Calculated properties

LC-ωPBE predicts that a neutral Sb-on-In antisite (site 4 of 6) in In6Al2P7Sb in R3m (48-atom cell) has a calculated widest band gap in the vicinity of the Fermi level of 4.427 eV and a calculated gap between the highest occupied and lowest unoccupied levels of 4.427 eV.
r²SCAN gives a neutral In vacancy (V_In) (site 3 of 4) in In2AlN3 in P3m1, #156 (36 atoms per supercell) a calculated widest band gap in the vicinity of the Fermi level of 0.323 eV and a calculated gap between the highest occupied and lowest unoccupied levels of 0.323 eV.
GW (G0W0 from r²SCAN) predicts that the neutral C interstitial (C_i) in SiO2 (silica) in P1, #1 (24 atoms per supercell) (remark: doubtful) has a calculated widest band gap in the vicinity of the Fermi level of 5.669 eV. Measurements on undoped SiO2 (quartz, P3121) find a band gap of 9.0 eV (approximate).
B1WC predicts that tetragonal zirconia has a calculated widest band gap in the vicinity of the Fermi level of 5.543 eV and a calculated gap between the highest occupied and lowest unoccupied levels of 5.543 eV. As measured, it has a band gap of 5.8 eV (tetragonal).
HSE06 predicts that Sb substituting for Te (site 1 of 2) in Cu2HgSiSTe3 in Cm (1 in 12) has a calculated widest band gap in the vicinity of the Fermi level of 0.466 eV and a calculated gap between the highest occupied and lowest unoccupied levels of 0.000 eV.
HSE06 gives Pb3Hf2SnO9 in P3m1 a calculated widest band gap in the vicinity of the Fermi level of 4.207 eV and a calculated gap between the highest occupied and lowest unoccupied levels of 4.207 eV.
GGA-PBEsol gives substitutional F on the O site (F_O) in FrYO2 in P63/mmc, #194 (1 out of 16) (remark: doubtful: the cell isn't fully relaxed) a calculated widest band gap in the vicinity of the Fermi level of 2.782 eV and a calculated gap between the highest occupied and lowest unoccupied levels of 0.000 eV.
BLYP predicts that CrVO4-type thallium(III) phosphate has a calculated widest band gap in the vicinity of the Fermi level of 0.803 eV and a calculated gap between the highest occupied and lowest unoccupied levels of 0.803 eV.
SG4 gives substitutional Sn on the Si site (Sn_Si) in ZnSiO3 (zinc metasilicate) in Ibam, #72 (Sn doping level: 25%) a calculated widest band gap in the vicinity of the Fermi level of 2.581 eV and a calculated gap between the highest occupied and lowest unoccupied levels of 2.581 eV.
DD-RSH-CAM predicts that substitutional Si on the B site (Si_B) in BaBOF3 in P21/c, #14 (1 out of 8) (remark: doubtful) has a calculated widest band gap in the vicinity of the Fermi level of 5.197 eV.
HSE06 gives SrTiF5 in C2/c, #15 a calculated widest band gap in the vicinity of the Fermi level of 4.129 eV, a calculated gap between the highest occupied and lowest unoccupied levels of 3.421 eV and a highest spin moment of any atom of 0.764 Bohr magnetons.
HSE06 gives a neutral Na vacancy (V_Na) in Na2H4AlO4Cl in P4/nmm, #129 (48 atoms per supercell) a calculated widest band gap in the vicinity of the Fermi level of 5.929 eV, a calculated gap between the highest occupied and lowest unoccupied levels of 0.034 eV, a net magnetic moment of the simulation cell (spin only) of 1 Bohr magnetons and a highest spin moment of any atom of 0.152 Bohr magnetons.
DD-RSH-CAM predicts that Cs4Cl3Br in I4/mmm has a calculated widest band gap in the vicinity of the Fermi level of 7.976 eV and a calculated gap between the highest occupied and lowest unoccupied levels of 7.976 eV.
vdW-DF gives Cl substituting for O (site 3 of 3) in KLaTi2O6 in P4/mmm (1 in 24) a calculated widest band gap in the vicinity of the Fermi level of 2.020 eV and a calculated gap between the highest occupied and lowest unoccupied levels of 0.000 eV.
B3LYP predicts that Au substituting for Ni in NiWO4 in P2/c (1 in 4) (remark: not the ground state; doubtful) has a calculated widest band gap in the vicinity of the Fermi level of 1.495 eV. Experimentally, undoped NiWO4 (monoclinic wolframite, P2/c) has a band gap of 3.0 eV (powder, 300 K, optical absorption).
HSE06 predicts that Ni substituting for Zn (site 5 of 5) in Cd3Zn5O8 in P3m1 (1 in 15) (remark: doubtful: the moment doesn't fit the electron count, so bands are partly filled on this k-mesh) has a calculated widest band gap in the vicinity of the Fermi level of 0.946 eV, a calculated gap between the highest occupied and lowest unoccupied levels of 0.000 eV, a net magnetic moment of the simulation cell (spin only) of 2.5 Bohr magnetons and a highest spin moment of any atom of 1.800 Bohr magnetons.
optB86b-vdW predicts that a neutral S vacancy (site 1 of 2) in Cd4S3Te in P-4m2 (32-atom cell) has a calculated widest band gap in the vicinity of the Fermi level of 0.772 eV and a calculated gap between the highest occupied and lowest unoccupied levels of 0.772 eV.
HSE06 predicts that substitutional S on the O site (S_O) in davemaoite (calcium metasilicate) in Pm-3m, #221 (1 out of 24) has a calculated widest band gap in the vicinity of the Fermi level of 4.320 eV and a calculated gap between the highest occupied and lowest unoccupied levels of 4.320 eV.
HSE03 predicts that a neutral Sb antisite on the S site (Sb_S) (2-fold site) in a sheet of Sb2S3 (antimony trisulfide) (30 atoms per supercell) has a calculated widest band gap in the vicinity of the Fermi level of 0.924 eV, a calculated gap between the highest occupied and lowest unoccupied levels of 0.924 eV, a net magnetic moment of the simulation cell (spin only) of 1 Bohr magnetons and a highest spin moment of any atom of 0.320 Bohr magnetons.
HSE06 predicts that substitutional Cd on the In site (Cd_In) in chalcopyrite silver indium telluride (1 out of 8) has a calculated widest band gap in the vicinity of the Fermi level of 0.957 eV and a calculated gap between the highest occupied and lowest unoccupied levels of 0.000 eV. In experiments on undoped AgInTe2 (I-42d), the band gap is 0.96 eV.
GGA-PBEsol gives substitutional Br on the S site (Br_S) (site 1 of 2) in Zn3S2Te in Cc, #9 (1 out of 12) a calculated widest band gap in the vicinity of the Fermi level of 1.393 eV and a calculated gap between the highest occupied and lowest unoccupied levels of 0.000 eV.
HSE06 predicts that substitutional P on the S site (P_S) in Ag2CdSnS4 in I-42m, #121 (1 out of 16) has a calculated widest band gap in the vicinity of the Fermi level of 0.782 eV and a calculated gap between the highest occupied and lowest unoccupied levels of 0.000 eV.
DSH gives thortveitite-type lutetium pyrosilicate a calculated widest band gap in the vicinity of the Fermi level of 8.488 eV and a calculated gap between the highest occupied and lowest unoccupied levels of 8.488 eV. Experimentally, it has an optical gap of 7.15 eV (10 K, exciton peak in synchrotron VUV luminescence excitation).
GGA-PBEsol gives substitutional Ta on the Bi site (Ta_Bi) in Bi2Si3O9 in P63/m, #176 (1 out of 4) a calculated widest band gap in the vicinity of the Fermi level of 2.230 eV and a calculated gap between the highest occupied and lowest unoccupied levels of 2.230 eV.